DFT results

Calculations on Ba$_{2}$TiRuO$_{6}$ [P4/mmm] (under biaxial strain of -3% in the (001) plane, other dimensions fixed) with DFT (PBEsol) yield a net magnetic moment of 0.00 μB/atom.

With rev-vdW-DF2, we obtain for Co$_{3}$SSe$_{2}$ [P4/nmm] a net magnetic moment of 0.13 μB/atom.

Calculations on CoAgNi [P3m1] (uniaxial strain ∥ [0001]: -0.75%) with r2SCAN meta-GGA (remark: doubtful) yield a net magnetic moment of 0.00 μB/atom.

Calculations on MnFe4Pd5 [P2/m] with DFT (PBEsol) yield a net magnetic moment of 1.71 μB/atom.

With DFT (PBEsol), we obtain for TaVO4 [Cmmm] a net magnetic moment of 0.33 μB/atom.

With DFT (PBE), we obtain for V$_{5}$C$_{2}$N$_{3}$ [R$\bar{3}$m] (in the unit cell of Nb$_{5}$C$_{2}$N$_{3}$) a net magnetic moment of 0.42 μB/atom.

With DFT (PBE), we obtain for MnFeGaAs [P2$_{1}$] ((010) in-plane biaxial strain of +0.75%) a net magnetic moment of 0.76 μB/atom.

Calculations on hcp Ni [P63/mmc] (spins alternating (11-20) planes) with DFT (PBEsol) yield a net magnetic moment of 0.00 μB/atom. When Ni (fcc, Fm-3m) is measured, the saturation moment per atom is 0.61 μB.

Calculations on CrGeTe2 [Pnnm] (+1.6% biaxial strain in the (001) plane, other dimensions held) with BLYP yield a net magnetic moment of 1.00 μB/atom.

Calculations on K$_{4}$NaMnO$_{4}$ [Pmmn] with r2SCAN meta-GGA yield a net magnetic moment of 0.40 μB/atom.

With DFT (PBE), we obtain for D019 Fe$_{3}$Ga a net magnetic moment of 1.66 μB/atom.

Calculations on α-MnS (in the unit cell of MnSe) with DFT (PBE) yield a net magnetic moment of 2.46 μB/atom.

Calculations on yavapaiite-type BaMoP$_{2}$O$_{8}$ (uniaxial strain ∥ [001]: +2%) with PBEsol+U yield a net magnetic moment of 0.17 μB/atom.

Calculations on Cr$_{2}$Te$_{3}$ [P$\bar{3}$1c] (under biaxial strain of +3% in the (0001) plane, other dimensions fixed) with DFT (PBEsol) yield a net magnetic moment of 1.21 μB/atom. In experiments on unstrained Cr2Te3 (P-31c), the net moment is 0.8 μB/atom (from magnetisation measurements).

Calculations on HfTaMn$_{4}$ [P6$_{3}$/mmc] with DFT (PBE) yield a net magnetic moment of 0.00 μB/atom.

Calculations on PdCo$_{7}$ [Fmmm] with DFT (PBEsol) yield a net magnetic moment of 1.50 μB/atom.

Calculations on CoAu2In3 [P3m1] with DFT (PBEsol) yield a net magnetic moment of 0.24 μB/atom.

Calculations on MnTe [P6$_{3}$/mmc] (at 4 gigapascals) with revTPSS yield a net magnetic moment of 0.88 μB/atom.

Calculations on TiTaO$_{4}$ [Cmmm] (at 10 gigapascals) with DFT (PBEsol) yield a net magnetic moment of 0.00 μB/atom.

Calculations on Fe2Ni [P-3m1] (+2% biaxial strain in the (0001) plane) with WC yield a net magnetic moment of 1.96 μB/atom.

With DFT (PBEsol), we obtain for NbV$_{3}$O$_{8}$ [P2/m] a net magnetic moment of 0.33 μB/atom.

Calculations on MnFePd$_{3}$Ni$_{3}$ [Amm2] with DFT (PBEsol) yield a net magnetic moment of 1.21 μB/atom.

With DFT (PBE), we obtain for TiVO4 [Cmmm] (on the lattice of CrVO4) a net magnetic moment of 0.17 μB/atom.

Calculations on RuIr2Co3 [P3m1] with PW91 yield a net magnetic moment of 0.80 μB/atom.